crystal & space group & system & theory & remark & result & experiment \\
\hline
InScAl$_2$N$_4$ (indium scandium aluminum nitride) & R-3m & cell parameters taken from YScAl$_2$N$_4$ & PBEsol & - & ⟨d$_{NN}$⟩ 2.154 Å; average distance from the In site to its 6 nearest neighbors 2.309 Å & - \\
GaInPSb & P3m1 & under biaxial strain of +1% in the (0001) plane & r²SCAN+D3(BJ) & - & V/N 27.2 Å³/atom & - \\
CuGaAsCl & I212121 & - & PBE & without LO-TO splitting & highest-frequency Γ mode without LO–TO splitting 291 cm^-1 & - \\
rock salt SbY & - & - & PBEsol & - & heat of formation -1.20 eV/atom & formation enthalpy = -1.08 eV/atom (NaCl type) \\
akimotoite (MgSiO3) & R-3 & - & HSE06@PBE & - & calculated band gap 8.15 eV & MgSiO3 (enstatite, Pbca): band gap = 8.8 eV (300 K, normal-incidence specular reflectance) \\
NbRuRhCo & Pmmm & +3% biaxial strain in the (001) plane & PET-OMat-S (machine-learned potential) & - & total energy per atom referenced to zero strain 26.57 meV per atom; mean in-plane stress (negative in compression) 9.805 GPa & - \\
LuScB2S6 & R-3 & - & PBEsol & - & heat of formation -1.12 eV/atom & - \\
YInN$_2$ (yttrium indium nitride) & R-3m & - & GW (G₀W₀@PBEsol) & - & calculated band gap 2.37 eV & - \\
Hf$_2$TiMoSi$_4$ (hafnium titanium molybdenum silicide) & Pmmm & under 16 GPa & PBE & - & density of states within about 0.2 eV of the Fermi energy 0.596 states/eV per atom & - \\
Zr4BNS2 & #164 & - & PBEsol & - & crystal density 6.190 g/cm^3; ⟨d$_{NN}$⟩ 2.408 Å; unit-cell parameter a 3.420 Å; c-axis length 12.02 Å & - \\
Ca$_3$Mn$_2$O$_7$ (calcium manganese oxide) & Cmcm & -3.6% strain applied along the [001] axis & PBE & - & unit-cell parameter a 19.30 Å; cell length b 5.450 Å; c-axis length 5.100 Å; crystal density 4.237 g/cm^3; ⟨d$_{NN}$⟩ 2.003 Å; minimum first-shell distance around Ca 2.309 Å & Ca3Mn2O7 (Cmcm): a = 19.37, b = 5.27, c = 5.27 Å (diffraction, on the paper's own axes) \\
Rh$_2$O$_3$ (rhodium oxide) & R-3c & under biaxial strain of +1% in the (0001) plane & PBE & - & V/N 10.9 Å³/atom & - \\
BaPbHf$_2$O$_6$ (barium lead hafnium oxide) & P4/mmm & biaxially strained by +2.25% in the (110) plane, cell otherwise fixed & PBEsol & doubtful & electron band mass 0.84 m0 & - \\
In$_3$GaN$_4$ (indium gallium nitride) & P3m1 & +0.8% strain applied along the [0001] axis & HSE06 & - & calculated minimum vertical band gap 0.801 eV & - \\
AgCuCr$_2$Se$_4$ (silver copper chromium selenide) & Cm & under biaxial strain of +1% in the (001) plane & LDA & - & first-shell Se bond distance (max.) 2.639 Å; out-of-plane strain normal to (001) -1.224 % & - \\
NSZr$_2$ & R-3m & - & PBEsol & - & V/N 14.7 Å³/atom & - \\